Simulation summary

Task: estimate the HSE12 result for ordered Si0.5Sn0.5 (I2_12_12_1, No. 24).
Answer: theoretical minimum vertical band gap 0.967 eV

Q: What does PET-OMat-S+D3(BJ) (machine-learned potential) give for In2ScYN4 (Pmm2, No. 25)?
A: The bulk modulus K is 170 GPa.

Task: estimate the PBEsol on HSE06 bands + spin-orbit coupling result for SnSiO4 (Cmmm) (-1.5% biaxial strain in the (001) plane).
Answer: directionally averaged electron mobility at 300 K 301.7 cm²/(V s), average electron mobility μ_e parallel to the strain plane at 300 K 271.8 cm²/(V s) and 300 K electron mobility, perpendicular to the plane of strain 361.4 cm²/(V s)

Q: What does PET-OMat-S (machine-learned potential) give for SnMoO4 (P2_13, No. 198) (+3% biaxial strain in the (001) plane)?
A: The E_strained − E_unstrained is 1.656 meV per atom and the mean in-plane stress σ_∥ (positive = tensile) is 0.422 GPa.

Task: estimate the MACE-MPA-0 (machine-learned potential) result for ordered LaOBr0.5I0.5 (P4mm, No. 99).
Answer: maximum phonon frequency at Γ (simulation cell) 491.9 cm-1

Task: estimate the CAM-B3LYP result for half-Heusler CoVGe.
Answer: theoretical minimum vertical band gap 4.644 eV

Task: estimate the HSE result for NbMg4S4O (Cm, No. 8).
Answer: atomic volume 16.0 Å^3/atom

Task: estimate the DD-RSH-CAM result for SrAsH (P2_1/m, No. 11).
Answer: theoretical minimum vertical band gap 1.640 eV

Q: What does r²SCAN give for AcRhH6 (R-3m) (-2% biaxial strain in the (0001) plane)?
A: The E_strained − E_unstrained is 3.779 meV per atom and the mean in-plane stress σ_∥ (positive = tensile) is -3.055 GPa.

Task: estimate the LDA result for ordered NaIn0.5Ga0.5Se2 (I-42m, No. 121).
Answer: atomic volume 27.1 Å^3/atom

Q: What does B3LYP+SOC give for AuCsC2 (P4/mmm, No. 123)?
A: The atomic volume is 32.0 Å^3/atom.

Task: estimate the LDA result for hexagonal K3Sb.
Answer: atomic volume 39.0 Å^3/atom
Experiment gives it a volume of 42.02 Å³/atom (diffraction).

Q: What does GFN1-xTB (tight binding) give for ordered AlP0.75Sb0.25 (Amm2, No. 38) (+2% uniaxial strain along [100])?
A: The E_strained − E_unstrained is 2.475 meV per atom and the longitudinal stress in uniaxial tension (+) or compression (−) is 1.736 GPa.

Q: What does MACE-MPA-0 (machine-learned potential) give for AlZnRh2 (Fm-3m, No. 225) (-1% uniaxial strain along [001])?
A: The lowest zone-center optical phonon frequency (negative if imaginary) is 185.3 cm-1.

Q: What does GGA-PBEsol give for ZrRuFePb (F-43m)?
A: The lowest zone-center optical phonon frequency (negative if imaginary) is 164.3 cm-1.

Task: estimate the MACE-MPA-0 (machine-learned potential) result for AlCaLa2 (P4mm, No. 99).
Answer: elastic stiffness coefficient c44 27.46 GPa, Voigt-Reuss-Hill Poisson ratio ν_VRH 0.225, polycrystalline longitudinal elastic wave velocity v_l 3.500 km s⁻¹, aggregate shear-wave velocity V_S 2.086 km s⁻¹ and Debye temperature from elastic wave velocities 216.2 K